DFT results

In2PbI6 in R3 | DFT (r2SCAN) (remark: without LO-TO splitting) | highest Γ-point phonon frequency 137 1/cm
Na2RuBr6 in R-3, no. 148 | r2SCAN+rVV10 (remark: without LO-TO splitting) | highest Γ-point phonon frequency 227 1/cm
PtInSi in F-43m, no. 216 | SG4 (remark: without LO-TO splitting) | highest Γ-point phonon frequency 196 1/cm
Fe4PtNi in Cmmm, no. 65 | DFT (PBEsol) | enthalpy of formation 0.0 eV per atom
CsCdCl3 in P6_3/mmc, no. 194, using the FrCdCl3 cell parameters | DFT (PBEsol) (remark: without LO-TO splitting) | highest Γ-point phonon frequency 246 1/cm
InAlSb2 in P-4m2, +1.6% biaxial strain in the (001) plane | DFT (r2SCAN) (remark: without LO-TO splitting) | highest Γ-point phonon frequency 314 1/cm
BaTe in P6_3/mmc, no. 194 | DFT (PBEsol) | elastic stiffness coefficient c33 69.96 GPa | elastic stiffness coefficient c44 20.95 GPa | isotropic Poisson ratio (VRH) 0.279 | aggregate compressional wave velocity VP 3.143 km/s | speed of sound (shear waves, polycrystal) 1.741 km/s | Debye temperature from elastic constants 166.8 K
Cu3AgIn2 in P1, no. 1 | DFT (PBEsol) | atomic volume 16 A^3/atom
Ta6Cd3Ag in Amm2, no. 38 | DFT (PBEsol) | Debye temperature from elastic constants 274.4 K
Ga2S3 in C2/m, no. 12 | HSE06+D3(BJ) (remark: without LO-TO splitting) | highest Γ-point phonon frequency 428 1/cm; vs expt.: Ga2S3 (Cc): highest zone-centre phonon = 407 cm⁻¹ (powder, Raman scattering)
TaNbCrRu in P4mm, no. 99 | MACE-MPA-0 (machine-learned potential) | enthalpy of formation -0.2 eV per atom
ordered In0.25Ga0.75N in R3m, no. 160, [1-100]–[11-20] shear strain: +1.5% | GW (G₀W₀@r2SCAN) | calculated electronic band gap 1.6 eV; vs expt.: In0.25Ga0.75N (alloy, P63mc): band gap = 2.55 eV (film, 105 nm, 295 K, optical transmission)